First-principles data

Task: estimate the r2SCAN+rVV10 result for CaMg2Mn2(CN2)5 in C2/m (remark: or more).
Answer: effective electron mass mn* in the direction of largest mass 50 m₀

Q: What does DFT-r2SCAN give for RbKSc18Zr8O4 in Pmm2?
A: The bulk elastic modulus is 72 GPa.

Task: estimate the DFT-r2SCAN result for Sr4Te3 in R-3m.
Answer: magnetization M 0.00 μB/atom

Q: What does the study of adsorption in HSE06+D4 (starting from r2SCAN's structures) give for orthorhombic TlScHfSe₄(0 0 1) in #62?
A: The E_ads of CO (HSE06+D4) is -0.63 eV.

Task: estimate the r2SCAN+rVV10 result for tetragonal Ba₂TiO₄ in #139.
Answer: mean atomic volume 15.1 A^3/atom
Experiment gives Ba2TiO4 (P21/c) a volume of 17.61 Å³/atom (diffraction).

Task: estimate the RPBE result for rhombohedral Sc₂In₂N(0001) in #166.
Answer: DFT-RPBE adsorption energy E_ads of O 0.46 eV, adsorption energy of CO calculated with the RPBE functional -0.01 eV and O adsorption energy minus CO adsorption energy (RPBE) 0.47 eV

Q: What does r2SCAN+rVV10 give for cubic Sr₃PbTeSe₃ in #221?
A: The modulus of rigidity is 27 GPa and the Young's modulus is 67 GPa.

Q: What does DFT-r2SCAN give for tetragonal Ni₄Ga₂AlSi₄P(1 1 0) in #111 (no spin)?
A: The surface formation energy is 1.36 J m-2.

Q: What does DD-RSH-CAM with spin-orbit coupling give for orthorhombic Bi₃GaO₆ in #36?
A: The computed bandgap is 3.64 eV.

Task: estimate the DFT-r2SCAN result for monoclinic RbNaCaLu₄O₈ in #13.
Answer: ΔHf -3.29 eV/atom

Task: estimate the DFT-r2SCAN result for monoclinic Sr₃Ca₃CuNi₄O₁₅ in #5.
Answer: magnetization M 0.00 μB/atom

Q: What does r2SCAN+rVV10 give for monoclinic KBi₂ in #12?
A: The computed bandgap is 0.00 eV.
Experiment gives KBi2 (Fd-3m) a band gap of 0 eV (a metal, no gap).

Task: estimate the DFT-r2SCAN result for orthorhombic TlZnInF₆ in #62.
Answer: ρ_calc 5.70 g/cm3, decomposition energy (negative if stable) 10 meV per atom and cohesive energy of the solid 3.80 eV/atom

Q: What does DFT-r2SCAN give for hexagonal Sr₁₀O(AsO₄)₆(0001) in #174 (remark: may be polar)?
A: The surface formation energy is 0.67 J m-2.

Task: estimate the DFT-r2SCAN result for cubic KNa₂BiTe₃ in #198.
Answer: mean atomic volume 34.7 A^3/atom

Task: estimate the DFT-r2SCAN result for orthorhombic BaTiSe₃ in #36.
Answer: computed bandgap 0.00 eV
Measurements on BaTiSe3 (P31c) find a band gap of 0.2 eV (lowest absorption edge in polarised infrared transmission).